InBSbAs in No. 156 was studied in PBEsol, where its lowest zone-centre optic mode frequency (negative when imaginary) equals 21.67 cm^-1.

Within PBE, Al₄P₃As in No. 38 is found to have a volume per atom of 21.5 A^3/atom.

Within PBEsol, a two-dimensional (2D) nanosheet of FeBr₂ (+3% biaxial strain in its plane) is found to have a lowest zone-centre optic mode frequency (negative when imaginary) of 90.35 cm^-1.

BaMnSb₂ in No. 139 (+3.6% shear strain between [110] and [001]) was studied in PBE (remark: not the ground state), where its average nearest-neighbor distance equals 3.049 Å, its shortest Sb–X distance (X in the first shell) equals 2.731 Å and its distance from antimony to the furthest atom in its first coordination sphere equals 3.174 Å.

CdCl2-type NiCl₂ (-1% biaxial strain in the (0001) plane) was studied in r2SCAN+rVV10, where its maximum local spin moment equals 1.558 Bohr magnetons, its energy relative to the unstrained structure equals 1.916 meV/atom and its ⟨σ_∥⟩ (tension positive) equals -1.351 GPa. In the lab, unstrained NiCl2 (R-3m) shows an ordered moment of 2.11 μB (for Ni).

Ta₂W₃N₅ in No. 187 (+2.4% biaxial strain in the (0001) plane) was studied in PBE, where its volume per atom equals 11.0 A^3/atom.

A two-dimensional (2D) nanosheet of ScGe₂SbSe₅ (+1.5% biaxial strain in its plane) was studied in PET-OMat-S (machine-learned potential), where its energy relative to the unstrained structure equals 2.925 meV/atom and its mean in-plane 2D stress (positive = tensile) equals 1.994 N/m.

TaVC₂ in No. 123 was studied in SevenNet-0 (machine-learned potential), where its ΔH_f equals -0.49 eV/atom.

W₃Mo₅N₈ in No. 8 (+2% biaxial strain in the (001) plane, other dimensions held) was studied in PET-MAD-S 1.6 (machine-learned potential), where its energy relative to the unstrained structure equals 14.98 meV/atom and its ⟨σ_∥⟩ (tension positive) equals 11.49 GPa.

Within PBE, NiAl₃ in No. 166 is found to have a lattice parameter a of 2.855 Å, a lattice parameter c of 24.77 Å, a ρ of 3.978 g/cm3 and an average nearest-neighbor distance of 2.557 Å. When NiAl3 (Pnma) is measured, the density is 4 g/cm³.

BaPbF₄ in No. 129 was studied in PET-MAD-S 1.6+D3(BJ) (machine-learned potential), where its ΔH_f equals -3.39 eV/atom.

RuIr₅ in No. 12 (-3.6% uniaxial strain along [001]) was studied in optB88-vdW, where its electronic density of states near the Fermi level (within about 0.2 eV) equals 0.845 states/eV per atom.